DFT results

Hf₂ZrTiO₈ (Cm), (010) in-plane biaxial strain of -3%
functional: PBE
average electron effective mass: 0.90 mₑ

KScHf2O6 (Amm2), at 5 GPa
functional: GLLB-SC
average electron effective mass: 2.26 mₑ

KLuS2 (R-3m)
functional: rSCAN
average electron effective mass: 0.52 mₑ

Y₃Sc₃InN₇ (R3m), uniaxially strained by +3% along [0001], zero transverse strain
functional: PBE
average electron effective mass: 0.32 mₑ

Ge3Si11 (Imm2), +1.5% uniaxial strain along [100]
functional: PBEsol
remark: doubtful: the gap is so narrow that the bands may be inverted
average electron effective mass: 0.30 mₑ

ScCu₂AlO₄ (P3̄m1)
functional: LDA
remark: doubtful
average electron effective mass: 0.62 mₑ

PbCdSSe (R3m), +3% biaxial strain in the (0001) plane, other dimensions held
functional: LAK
average electron effective mass: 0.29 mₑ

WMoTe₄ (P6̄m2), (0001) in-plane biaxial strain of +4.5%
functional: rev-vdW-DF2
remark: doubtful: the gap is so narrow that the bands may be inverted
average electron effective mass: 0.69 mₑ

Ba₃HfZr₂O₉ (Cmmm)
functional: PBEsol+U
average electron effective mass: 0.47 mₑ

NaLiY₂S₄ (P1̄), P1̄ configuration
functional: r2SCAN
average electron effective mass: 0.53 mₑ

Al₂CS (P3m1), (112̄0) in-plane biaxial strain of -0.8%
functional: PBEsol
average electron effective mass: 0.37 mₑ

thortveitite-type In2Ge2O7 (C2/m), at 3 GPa
functional: PBE+D3
average electron effective mass: 0.23 mₑ

Si5GeN8 (Pm), -2.4% uniaxial strain along [010]
functional: GFN1-xTB (tight binding)
average electron effective mass: 0.88 mₑ

3C-silicon carbide, +0.75% strain applied along the [110] axis
functional: PW91
remark: doubtful: the result may have an error that comes from the set-up or the analysis
average electron effective mass: 0.29 mₑ
expt.: unstrained SiC (3C, F-43m): electron mass 0.32 m_e (conductivity)

Mg3HgF8 (C2/m)
functional: LAK
average electron effective mass: 0.66 mₑ

corundum-type gallium(III) oxide, uniaxially strained by +1.5% along [11̄00], zero transverse strain
functional: LDA
average electron effective mass: 0.23 mₑ
expt.: Ga2O3 (alpha (corundum, rhombohedral), R-3c): electron mass 0.297 m_e (film, in the basal plane, infrared ellipsometry)

willemite-II silicon nitride (I4̄3d), +3% strain applied along the [001] axis
functional: PBE
remark: doubtful
average electron effective mass: 0.80 mₑ
expt.: Si3N4 (amorphous): electron mass 0.5 m_e (film, approximate value)

rhodium(III) oxide (R3̄c), (101̄0) in-plane biaxial strain of +0.5%
functional: revTPSS
remark: doubtful
average electron effective mass: 2.59 mₑ

CdHgS₂ (Cm), -0.5% strain applied along the [100] axis
functional: PBEsol
remark: doubtful: the gap is so narrow that the bands may be inverted
average electron effective mass: 0.04 mₑ

Ba₂SrTi₃O₉ (P4mm), (001) in-plane biaxial strain of -1.6%
functional: PBE
average electron effective mass: 0.65 mₑ

GaAlP₂ (P3m1), (112̄0) in-plane biaxial strain of +1.2%
functional: PBEsol
remark: doubtful
average electron effective mass: 0.29 mₑ

cubic calcium zirconate (Pm3̄m)
functional: LDA
average electron effective mass: 0.49 mₑ

ZrSi₃O₈ (C222)
functional: WC
remark: doubtful
average electron effective mass: 2.20 mₑ

Ge4SSe2Te (Pm), +2% biaxial strain in the (001) plane
functional: rev-vdW-DF2
average electron effective mass: 0.24 mₑ